Calculated properties

Ta (tantalum metal) (No. 229), Ti on a lattice site (Ti_Ta), on 1 of 32 sublattice sites
functional: PET-OMat-S (machine-learned potential)
substitution energy E_sub: 0.2 eV

KSnAs (P63mc), neutral K vacancy, 24-atom cell, from the pure elements
functional: PBEsol
defect formation energy: 1.7 eV

Hg2SO4 (P2/c)
functional: rev-vdW-DF2
ΔHf: -1.0 eV/atom
experiment: formation enthalpy = -740 kJ/mol (298.15 K, CODATA evaluation of measurements)

WSSe (No. 8), freestanding sheet, number of layers: 1
functional: PBE
VBM depth below vacuum: 5.3 eV

cubic platinum dibismuthide, (001)-oriented surface, 6.8 Å slab
functional: PET-OMat-S (machine-learned potential)
surface energy: 0.5 J/m²

VGe2Sb (No. 160), (11-20)-oriented surface, 5.4 Å slab
functional: PET-MAD-S 1.6 (machine-learned potential)
surface energy: 0.7 J/m²

YLuO3 (No. 156), (11-20)-oriented surface, 5.4 Å slab
functional: revPBE
CBM depth below vacuum: 0.8 eV

Mg4ZnS3Se2 (No. 8)
functional: TASK
remark: doubtful: the result may have an error that comes from the set-up or the analysis
electron effective mass m*: 0.34 m₀

Ga3Al2As5 (No. 8)
functional: PBE
ΔHf: -0.4 eV/atom

HfZrN2 (No. 187), (11-20)-oriented surface, 6.3 Å slab
functional: SevenNet-l3i5 (machine-learned potential)
surface energy: 2.0 J/m²

ZrTiO4 (zirconium titanate) (No. 11)
functional: PBEsol
total (electronic + ionic) dielectric constant: 28
experiment: ZrTiO4 (disordered (high-temperature form), Pbcn): static permittivity = 43.8 (ceramic, at 8.2 GHz, 96% dense, quenched, cation-disordered)

CsNiCl3 (cesium nickel trichloride) (No. 194), (11-20)-oriented surface, 14.2 Å slab
functional: vdW-DF2
maximum local spin moment: 1.429 Bohr magnetons